First-principles data

Compound & Space group & System & Method & Result & lab value \\
\hline
tetragonal GaIn$_{2}$BAs$_{4}$ & I$\bar{4}$2m, No. 121 & - & DFT-HSE06 & calculated smallest direct gap 0.710 eV & - \\
trigonal GeSi$_{5}$ & P$\bar{3}$m1, No. 164 & - & GW (G0W0 from PBEsol) & calculated smallest direct gap 1.650 eV & - \\
monoclinic C$_{7}$H$_{10}$O$_{5}$ & P2$_{1}$, No. 4 & at 0.5 GPa & optB88-vdW & calculated smallest direct gap 4.592 eV & - \\
orthorhombic InScSi$_{2}$O$_{7}$ & Imma, No. 74 & -1% biaxial strain in the (001) plane & DFT-PBEsol & calculated smallest direct gap 3.433 eV & - \\
chalcopyrite AgGaSe2 & I-42d & at 1 GPa & DFT-HSE06 & calculated smallest direct gap 1.466 eV & AgGaSe2 (I-42d) at ambient pressure: band gap = 1.7 eV (optical absorption edge) \\
trigonal SiSb$_{4}$Te$_{7}$ & P$\bar{3}$m1, No. 164 & +2.4% biaxial strain in the (0001) plane, other dimensions held & HSE12s & calculated smallest direct gap 0.549 eV & - \\
tetragonal lithia & I4$_{1}$/amd, No. 141 & - & DFT-PBEsol & calculated smallest direct gap 0.982 eV & - \\
monoclinic BiAuTe & C2/c, No. 15 & - & DFT-HSE06 & calculated smallest direct gap 0.883 eV & - \\
monoclinic ordered Al$_{1.5}$Ga$_{0.5}$Se$_{3}$ & Cm, No. 8 & +3% biaxial strain in the (001) plane, other dimensions held & HSEsol & calculated smallest direct gap 2.927 eV & - \\
GaAlPAs & Pmm2 & at 1.5 GPa & DFT-HSE06 & calculated smallest direct gap 2.146 eV & - \\
brownmillerite barium indium oxide & - & +1% biaxial strain in the (001) plane, other dimensions held & DFT-HSE06 & calculated smallest direct gap 2.129 eV & Ba2In2O5 (Ima2): optical gap = 2.94 eV (at an unstated temperature, by diffuse reflectance spectroscopy, on a polycrystal) \\
monoclinic GeSb$_{2}$SeTe$_{3}$ & Pm, No. 6 & -2% biaxial strain in the (001) plane & DFT-HSE06 & calculated smallest direct gap 0.297 eV & - \\
Mg4S2I3Br & Cm & - & HSE06+D3(BJ) & calculated smallest direct gap 3.326 eV; hole mass (harmonic mean over directions) 0.504 m_e; shear modulus (Hill average) 18.95 GPa; Young's modulus (Hill average) 47.56 GPa; Poisson's ratio (Hill average) 0.255 & - \\
tetragonal Li$_{10}$SiP$_{2}$Se$_{12}$ & P4$_{2}$mc, No. 105 & +1% uniaxial strain along [100], other dimensions held & HISS & calculated smallest direct gap 2.997 eV & - \\
monoclinic ZrGe$_{3}$O$_{8}$ & C2/m, No. 12 & - & DFT-r2SCAN & calculated smallest direct gap 2.657 eV & - \\
anatase TiO2 & I41/amd & - & rSCAN & calculated smallest direct gap 2.990 eV & smallest direct gap = 3.98 eV (anatase, experiment quoted from earlier work) \\
rhombohedral Al$_{7}$P$_{2}$As$_{3}$Bi$_{2}$ & R3m, No. 160 & - & DFT-HSE06 & calculated smallest direct gap 0.402 eV & - \\
orthorhombic AlGa$_{4}$P$_{2}$As$_{3}$ & Imm2, No. 44 & - & DFT-PBEsol & calculated smallest direct gap 1.081 eV & - \\
hexagonal ZrSSe & P6$_{3}$mc, No. 186 & - & DFT-HSE06 & calculated smallest direct gap 2.039 eV & - \\
monoclinic tricalcium divanadate & C2, No. 5 & - & TASK & calculated smallest direct gap 4.410 eV & Ca3V2O8 (R3c): band gap = 3.55 eV (powder, UV-vis diffuse reflectance) \\
monoclinic In$_{2}$CuLiSe$_{2}$S$_{2}$ & C2, No. 5 & - & DFT-PBEsol & calculated smallest direct gap 0.608 eV & - \\
triclinic rubidium orthosilicate & P$\bar{1}$, No. 2 & -1% uniaxial strain along [100] & DFT-r2SCAN & calculated smallest direct gap 3.319 eV & - \\
trigonal actinium(III) oxide & P$\bar{3}$m1, No. 164 & -2% biaxial strain in the (0001) plane & DFT-HSE06 & calculated smallest direct gap 5.326 eV; hole mass (harmonic mean over directions) 1.090 m_e; energy relative to the unstrained cell 10.60 meV/atom; mean in-plane stress, positive in tension -4.787 GPa & - \\
tetragonal SiZr$_{3}$O$_{8}$ & P$\bar{4}$m2, No. 115 & - & DFT-HSE06 & calculated smallest direct gap 3.221 eV & - \\